Computed values

(010) Cu2GeS3 surface [Fdd2], 11.2 Å thick by HSE -> calculated direct gap Eg,dir 1.579 eV; vs expt.: bulk Cu2GeS3 (Cc): band gap = 1.59 eV (exciton photoluminescence)
Fr2Te3 [Cmc21], (110) surface, 13.9 Å film by HSE -> calculated direct gap Eg,dir 1.581 eV
(010) InAl2N3 surface [Imm2], 14.6 Å thick by optB86b-vdW -> calculated direct gap Eg,dir 1.658 eV
(100) Ca2MoO5 surface [C2], 4.3 Å thick by MGGAC -> calculated direct gap Eg,dir 3.421 eV
(100) theta-Al2O3 surface, 17.2 Å thick by HSE06@PBE -> calculated direct gap Eg,dir 6.471 eV; vs expt.: bulk Al2O3 (hR10, R-3c): band gap = 8.7 eV (ceramic, >99% purity)
(110) ordered Sc0.5In0.25Al0.25N surface [P4/mmm], 6.7 Å thick by HSE12 -> calculated direct gap Eg,dir 1.718 eV
Hg2Zn3S5 [Imm2], (100) surface, 7.8 Å film by HISS+SOC -> calculated direct gap Eg,dir 2.964 eV
ordered In0.4Ga0.6P [I-4m2] by GGA-PBEsol -> calculated direct gap Eg,dir 1.078 eV; vs expt.: In0.4Ga0.6P (alloy, F-43m): optical gap = 1.85 eV (continuous film 3-3.5 nm thick on GaP(111), ion-implanted and annealed, light absorption edge extrapolation)